Calculated properties

formula & symmetry & system & method & remark & result & expt. \\
\hline
In$_{3}$NTe$_{3}$ & No. 189 & on the lattice of Sc3NTe3 & DFT-PBE & - & calculated band-gap energy 0.0 eV & - \\
AsF$_{5}$ & No. 87 & +1.6% biaxial strain in the (001) plane, other dimensions held & DFT (LDA) & - & energy difference ΔE with respect to the unstrained lattice 0.544 meV per atom; mean in-plane stress σ$_{∥}$ (positive = tensile) 0.428 GPa & - \\
hcp Pt & P63/mmc & +3% biaxial strain in the (0001) plane & EAM (force field) & - & lowest ω$_{opt}$(Γ) (< 0 if imaginary) 63.11 1/cm & - \\
CrSBr & No. 59 & at 2 GPa & DFT (LDA) & - & net magnetic moment μ 1.0 μB per atom & CrSBr (orthorhombic layered van der Waals, Pmmn) at ambient pressure: saturation moment per atom = 0.9167 μB (single crystal, in a saturating field, magnetization) \\
YP & No. 225 & - & optB86b-vdW & - & N(E) within ~0.2 eV of E$_{F}$ 0.109 states/eV per atom & - \\
B2 TiRu & - & at 6 GPa & DFT-PBEsol & - & volume per atom 14 Å³/atom & TiRu (Pm-3m) at ambient pressure: volume = 14.47 Å³/atom (diffraction) \\
Ga$_{3}$P$_{2}$Sb & No. 156 & on the lattice of In3P2Sb & MACE-MPA-0 (machine-learned potential) & - & compression modulus 14 GPa & - \\
ZrGe$_{3}$O$_{8}$ & No. 47 & - & SevenNet-0 (machine-learned potential) & - & volume per atom 11 Å³/atom & - \\
Ti$_{4}$FeIr$_{2}$Ni & No. 166 & - & MACE-MPA-0 (machine-learned potential) & - & formation energy -0.6 eV atom⁻¹ & - \\
SnGeS2 & Cm & - & DFT (LDA) & - & formation energy -0.4 eV atom⁻¹ & - \\
ZrPtS$_{2}$Se$_{2}$ & - & atomically thin sheet, +1.6% biaxial strain in its plane & HSE06@PBE & - & calculated band-gap energy 1.3 eV & - \\
rock-salt ZrN & - & - & optB86b-vdW & - & formation energy -2.0 eV atom⁻¹ & formation enthalpy = -355.28 kJ/mol (298 K) \\
ordered Hf$_{0.5}$Ti$_{0.5}$O$_{2}$ & No. 11 & at 3 GPa & DFT-PBE & doubtful & electron band mass 2.70 mₑ & - \\
rock-salt SnSe & No. 225 & - & DFT-PBEsol & - & a 5.951 angstrom; calculated density 6.229 g/cm³; mean distance to the closest neighbouring atom 2.976 angstrom & a = 6.023 Å (NaCl type); SnSe (Pnma): density = 6.179 g/cm³ \\
LuTlTe2 & I4/mcm & - & HSE06@PBE & - & calculated direct band gap 1.503 eV & - \\
CrN & No. 139 & - & DFT-PBE & - & maximum local spin moment 2.065 Bohr magnetons & CrN (NaCl type): ordered moment = 2.4 μB (for Cr, low temperature, neutron diffraction) \\
NiO & P42/mmc & +2% uniaxial strain along [100] & DFT (r2SCAN) & - & energy difference ΔE with respect to the unstrained lattice 3.212 meV per atom; axial stress under uniaxial loading (tensile positive) 5.251 GPa & - \\
Y$_{6}$PtNi$_{12}$Al$_{4}$ & No. 229 & - & DFT-PBE & - & net magnetic moment μ 0.0 μB per atom & - \\
CuZn$_{5}$O$_{6}$ & No. 8 & - & DFT-PBE & - & volume per atom 12 Å³/atom & - \\
TiMoC$_{2}$ & No. 166 & +2.4% uniaxial strain along [0001] & DFT-PBE & - & volume per atom 10 Å³/atom & - \\
CaCdC2O6 & R-3 & - & DFT-PBE & - & volume per atom 12 Å³/atom & - \\
Ba$_{3}$Ti$_{2}$PbO$_{9}$ & No. 38 & - & DFT-PBE & - & maximum first-shell bond length around lead 2.236 angstrom & - \\
ordered Cd$_{0.5}$Zn$_{0.5}$O & No. 8 & - & DFT-PBE & - & a 12.64 angstrom; lattice parameter b 3.444 angstrom; unit-cell edge length c 8.289 angstrom; calculated density 5.973 g/cm³; mean distance to the closest neighbouring atom 2.071 angstrom; angle β between the conventional lattice vectors a and c 104.2 ° & - \\
Ag$_{4}$TeO$_{5}$ & No. 2 & +2% biaxial strain in the (010) plane & mBJ & - & calculated direct band gap 0.871 eV & - \\
CsCl-type CsBr & Pm-3m & -2.4% biaxial strain in the (110) plane & DFT-PBEsol & - & lowest ω$_{opt}$(Γ) (< 0 if imaginary) 66.38 1/cm; average electronic part of the relative permittivity 3.254 & unstrained CsBr (Pm-3m): electronic permittivity = 2.8 \\
CuBiPCl & No. 31 & - & DFT-PBEsol & - & lowest ω$_{opt}$(Γ) (< 0 if imaginary) 37.57 1/cm & - \\
MoS$_{2}$ & - & atomically thin sheet, -1.2% biaxial strain in its plane & non-SCC DFTB+LJ (tight binding) & - & electron band mass 0.61 mₑ & - \\
SnSSe & - & atomically thin sheet & hybrid DFT (HSE06) & doubtful & E$_{vac}$ − E$_{VBM}$ 6.3 eV & - \\
ordered Hf$_{0.5}$Zr$_{0.5}$Se$_{2}$ & No. 11 & - & MACE-MPA-0 (machine-learned potential) & doubtful: it relaxed to a cell whose proportions differ from the given one's by over 8% & volume per atom 31 Å³/atom & - \\
VTaCSi & No. 160 & - & MACE-MPA-0 (machine-learned potential) & without LO-TO splitting & highest-frequency Γ mode without LO–TO splitting 528 1/cm & - \\
BiTaO$_{4}$ & No. 141 & - & DFT-PBEsol & - & calculated direct band gap 3.292 eV & BiTaO4 (P-1): band gap = 3.06 eV (powder, UV-vis diffuse reflectance) \\
In$_{2}$AlSb$_{3}$ & No. 44 & - & DFT-PBEsol & - & calculated band-gap energy 0.2 eV & - \\